DFT results

Experimentally, Rh (Fm-3m) has a bulk modulus of 270.4 GPa (300 K). Calculations on Rh (#225) with r²SCAN+rVV10 yield a bulk modulus of 295 GPa. Experiment gives Ba0.5Sr0.5TiO3 (alloy, Pm-3m) an optical gap of 3.05 eV (film, spin-coated at 5500 rpm on Si, annealed at 850 C, Tauc plot from reflectance). With r²SCAN with independent particles and HSE06's gap, where absorption reaches 1 per μm, we obtain for BaSrTi2O6 (#225) (on the r2SCAN structure) a calculated optical gap of 3.50 eV. Experiment gives LaSe (Fm-3m) a volume of 27.82 Å³/atom (diffraction). Calculations on rock-salt LaSe with vdW-DF2 yield a volume of 31.0 Å³/atom. Calculations on cubic spinel CdCr2O4 with r²SCAN+U yield a formation energy from the elements of -2.12 eV atom⁻¹. With revPBE, Reuss's bound, as under hydrostatic pressure, we obtain for K2SO4 (#62) a bulk modulus of 16 GPa. With B3LYP, we obtain for orthorhombic TbMnO3 a top Γ-point phonon frequency ν_max with the long-range dipole-dipole (LO-TO) correction of 704 cm^-1. With BEEF-vdW, we obtain for half-Heusler ZrCoSb (F-43m) a volume of 19.1 Å³/atom. As measured, CaBi2 (Cmcm) has a volume of 30.82 Å³/atom (diffraction). Calculations on CaBi2 (Cmcm) with r²SCAN0 yield a volume of 30.9 Å³/atom.